- Cs3Rb3Cl2Br4 (space group C2): optB88-vdW electron effective mass m* 0.43 m_e
- Ba₂CdSe₂F₂ (space group No. 115): GLLB-SC hole eff. mass (directional harmonic avg.) 0.984 m_e
- ordered SbP₀.₅As₁.₅Ga (space group No. 25): r²SCAN enthalpy of formation 0.1 eV per atom
- ordered Mg₀.₂₅Zn₀.₇₅Se₀.₇₅Te₀.₂₅ (space group No. 38), (001) in-plane biaxial strain of -1.5%: DD-r2SCANH computed lowest direct bandgap 2.617 eV
- TaNi₄Ga (space group No. 216): r²SCAN density of states N(E) averaged over approximately EF ± 0.2 eV 0.864 states/eV per atom, intraband plasma frequency ωp (isotropic average) 2.442 eV, ρ0λ averaged over transport directions 14.34 10⁻¹⁶ Ω m²
- ordered Ga₀.₅Al₀.₅Te₀.₅S₀.₅ (space group No. 156), (0001) in-plane biaxial strain of -1.6%: r2SCAN+D3(BJ) (remark: doubtful: two programs disagree under rev-vdW-DF2) computed Eg 0.9 eV
- TiFe (space group No. 65): MACE-MPA-0 (machine-learned potential) V/N 13 Å3/atom [lab value: TiFe (Pm-3m): volume 13.18 Å³/atom (diffraction)]
- Y₂Pd₂Ge (space group No. 71): WC density of states N(E) averaged over approximately EF ± 0.2 eV 0.641 states/eV per atom
- CaRh₃InGe (space group No. 187): HSE computed Eg 0.0 eV
- Ir2RhPt (space group Pmm2): GGA-PBEsol V/N 14 Å3/atom
- CaRuCoSi₂ (space group No. 119): HSE computed Eg 0.0 eV
- Na₃Sr₃AsSb₂ (space group No. 189), pressure: 1.5 GPa: HSE lowest optical phonon frequency at Γ (imaginary shown as negative) 88.66 cm⁻¹
- CdLaPt₂Al₂ (space group No. 164): r²SCAN crystal density 9.628 g cm⁻³, average nearest-neighbor distance 2.716 Å, length of lattice vector a 4.388 Å, c 7.193 Å, ⟨d⟩ from the Cd site to its 12 NNs 2.885 Å
- TiMo₃S₆Te₂ (space group No. 156): BEEF-vdW density of states N(E) averaged over approximately EF ± 0.4 eV 0.286 states/eV per atom
- AgMn₂GaSe₄ (space group No. 121): GGA-PBEsol (remark: not the ground state; without LO-TO splitting) ω_max(Γ) 237 cm⁻¹
- Ti2NbV2Fe (space group C2/m), -4.5% biaxial strain in the (100) plane, other dimensions held: GGA-PBEsol lowest optical phonon frequency at Γ (imaginary shown as negative) 134.7 cm⁻¹
- Ba₂SrHf₂O₇ (space group No. 139): r²SCAN computed lowest direct bandgap 4.279 eV
- Cs2NaInBr6 (space group Fm-3m): GGA-PBEsol (remark: without LO-TO splitting) ω_max(Γ) 181 cm⁻¹
- LuH₂Cl (space group No. 166): r2SCAN+D3(BJ) (remark: without LO-TO splitting) ω_max(Γ) 1387 cm⁻¹
- rhombohedral nickel carbide, -1% uniaxial strain parallel to [112̄0]: BEEF-vdW computed Eg 0.0 eV
- Bi2O2Se (space group I4/mmm): PET-OMAD-S (machine-learned potential) max. Γ phonon freq. (computed cell) 469.4 cm⁻¹
- CaAl₂La (space group No. 225): vdW-DF-cx density of states N(E) averaged over approximately EF ± 0.2 eV 0.721 states/eV per atom, average Fermi velocity 4.473 10⁵ m/s
- ordered Mg₀.₄Zn₀.₆S₀.₈Se₀.₂ (space group No. 119): MACE-MPA-0+D3(BJ) (machine-learned potential) (remark: without LO-TO splitting) ω_max(Γ) 371 cm⁻¹
- ordered Zr₀.₅Ti₀.₅Si (space group No. 26): r2SCAN+rVV10 density of states N(E) averaged over approximately EF ± 0.4 eV 0.344 states/eV per atom
- RbCdYBr₆ (space group No. 149): LDA electron effective mass m* 0.52 m_e
- CdSe (space group Fm-3m), +1% biaxial strain in the (001) plane: optB88-vdW density of states N(E) averaged over approximately EF ± 0.2 eV 0.351 states/eV per atom, average Fermi velocity 3.827 10⁵ m/s, elastic strain energy 1.564 meV atom⁻¹, average of the two in-plane principal stresses (tension taken as positive) 1.118 GPa
- aluminum monoxycarbide (space group No. 122): GGA-PBEsol V/N 11 Å3/atom
- InGa₄AlNSb₅ (space group No. 8): SCAN+rVV10 (remark: doubtful: it includes the strain energy of another functional's geometry) enthalpy of formation 0.0 eV per atom
- Sn3PbSi2 (space group Imm2), +3.6% biaxial strain in the (100) plane: GGA-PBEsol V/N 32 Å3/atom
- CuAgMnSiTe₄ (space group No. 82): PBEsol+DMFT largest long-lived d-shell local moment in the paramagnetic state 4.833 μ_B, max. instantaneous d moment 4.851 μ_B
- Sr2PI (space group P-3m1): LDA computed lowest direct bandgap 1.458 eV
- Sr₃NbSn₂O₉ (space group No. 164): AM05 density of states N(E) averaged over approximately EF ± 0.4 eV 0.245 states/eV per atom